First-principles data

When unstrained BaSe3Ti (P31c) is measured, the band gap is 0.2 eV (lowest absorption edge in polarised infrared transmission). BaSe<sub>3</sub>Ti in P3m1 (applied [0001]–[11-20] shear of +1.5%) was studied in PBE0, where its calculated minimum direct band gap equals 1.984 eV.
InY<sub>2</sub>Zn in Fm-3m was studied in HSE06 hybrid DFT (remark: doubtful: it includes the strain energy of another functional's geometry), where its E<sub>form</sub> equals -0.51 eV atom⁻¹.
MgCdSn4O6 in Pm was studied in HSE06+D3(BJ), where its calculated minimum direct band gap equals 1.758 eV.
BiCsO<sub>4</sub>Rb<sub>2</sub> in I-42m was studied in SCAN, where its CBM effective mass equals 0.62 m_e.
Within r2SCAN meta-GGA, Co<sub>7</sub>Ti in P-6m2 (remark: doubtful) is found to have a V/N of 11.1 Å^3/atom.
AlAu<sub>2</sub>InY in P4/nmm was studied in LAK, where its V/N equals 22.2 Å^3/atom.
Hg3STe2 in Imm2 (on the lattice of Cd3STe2) was studied in GGA-PBEsol, where its G<sub>H</sub> equals 13.88 GPa, its Young's modulus (Voigt–Reuss–Hill average) equals 38.17 GPa, its Poisson's ratio (Hill) equals 0.375, its isotropic aggregate V<sub>P</sub> equals 2.946 km s⁻¹, its speed of sound (shear waves, polycrystal) equals 1.317 km s⁻¹ and its elastic Debye temperature θ<sub>D</sub> equals 141.2 K.
Within MVS, GePdTe<sub>3</sub> in C2/m is found to have a median optical transition energy E<sub>med</sub> of 2.882 eV.